Calculated properties

Formula  Space group  System  observed  Method  Remark  Volume per atom [Å³/atom]
Ga2SiSe  I-42d, tetragonal  -  -  DFT-PBEsol  -  23
HfSn2GeO8  Cmm2, orthorhombic  -  -  DFT-r2SCAN  -  11
RbBrF  I4/mmm, tetragonal  -  -  HISS  -  27
FrPtF6  R-3m, rhombohedral  -  -  PET-MAD-S 1.6 (machine-learned potential)  doubtful: it relaxed to a cell whose proportions differ from the given one's by over 8%  18
Ti3Ir2AuGa2Al  Amm2, orthorhombic  -  -  SevenNet-0 (machine-learned potential)  -  16
fluorite-type CoSi2  -  -  volume = 12.87 Å³/atom (diffraction)  LAK  -  13
CdGaBiSe  R3m, rhombohedral  -  -  DFT (LDA)  -  29
ZnScGaSe3Te  P1  -  -  DFT-r2SCAN  -  28
As2Se3  R-3m, rhombohedral  +1.2% isotropic strain within the (0001) plane  unstrained As2Se3 (P21/c): volume = 25.93 Å³/atom (diffraction)  r2SCAN+D3(BJ)  -  23
Rh5Ni  P4/mmm, tetragonal  P = 4 GPa  -  DFT-HSE06  -  13
WC-type NbN  -  P = 5 GPa  NbN (P-6m2) at ambient pressure: volume = 10.44 Å³/atom (diffraction)  DFT (LDA)  -  10
Rb2TlInBr4  P2/m, monoclinic  -  -  r2SCAN+SOC  -  39